Simulation summary

ordered Mg0.75Zn0.25GeTe3 (Pm, no. 6) was studied in HSE06 hybrid DFT, where its theoretical band gap equals 0.30 eV.
Within HSEsol, O5TaV (P2/m, no. 10) is found to have a theoretical band gap of 2.12 eV.
Within HSE06@PBE, a free-standing 2D crystal of ordered W0.5Mo0.5SSe (Cm, no. 8) (2L) is found to have a theoretical band gap of 1.78 eV. Experiment gives W0.5Mo0.5SSe (alloy, P63/mmc) an optical gap of 1.74 eV (nanostructure, UV-Vis absorbance).
Within PBE+rVV10L, tetragonal FeS is found to have a theoretical band gap of 0.00 eV. In experiments on FeS (phase not stated), the band gap is 0.1 eV.
Within r2SCAN meta-GGA, GeHfO8TiZr (I-4, no. 82) is found to have a theoretical band gap of 3.59 eV.
The (010) surface of AlNbO4 (Pnc2, no. 30) (6.9 Å thick) was studied in DFT (PBEsol), where its theoretical band gap equals 2.83 eV.
BiSbSnTe4 (R3m, no. 160) was studied in HSE06 hybrid DFT, where its theoretical band gap equals 0.48 eV.
Within PW91, delta-Al3Ni2 (P-3m1, no. 164) is found to have a theoretical band gap of 0.00 eV.